| formula | space group | system | experiment | functional | volume [Å^3/atom] |
|---|---|---|---|---|---|
| Mg2Hf2As3P | Pm | - | - | PET-OMat-S (machine-learned potential) | 20.3 |
| MoSi2-type AlAu2 | - | - | - | r²SCAN | 16.4 |
| ScZn5 | F-43m | - | - | PBEsol | 15.4 |
| Ta5Pd | P4/mmm | - | - | BEEF-vdW | 17.9 |
| YCuOS | R-3m | - | - | r2SCAN50 | 15.4 |
| K3LuV2O8 | P-3m1 | - | volume 16.07 Å³/atom (293 K, diffraction) | BEEF-vdW | 17.0 |
| Nb2WSi6 | C222 | - | - | PET-OMat-S (machine-learned potential) | 14.4 |
| SrPt2GaAl | I-4m2 | - | - | r²SCAN | 19.9 |
| Zr3CoNi2Zn3 | P-62m | - | - | BEEF-vdW | 15.9 |
| ScTiAu4Al2 | P4/mmm | - | - | r2SCAN+rVV10 | 16.8 |
| Ta3Al5 | Cmmm | - | - | SevenNet-0 (machine-learned potential) | 16.5 |
| CdSbP | P3m1 | - | - | r2SCAN+rVV10 | 22.9 |
| Mg4Cl3FAt4 | I-42m | - | - | PET-MAD-S 1.6+D3(BJ) (machine-learned potential) | 27.4 |
| Ga4TeSeS2 | Cm | under biaxial strain of +2% in the (100) plane | - | rVV10 | 26.7 |
| TiAlN2 | I41/amd | - | - | HSE06 | 8.9 |
| Rh3CuTi4 | P4/mmm | - | - | r²SCAN | 14.6 |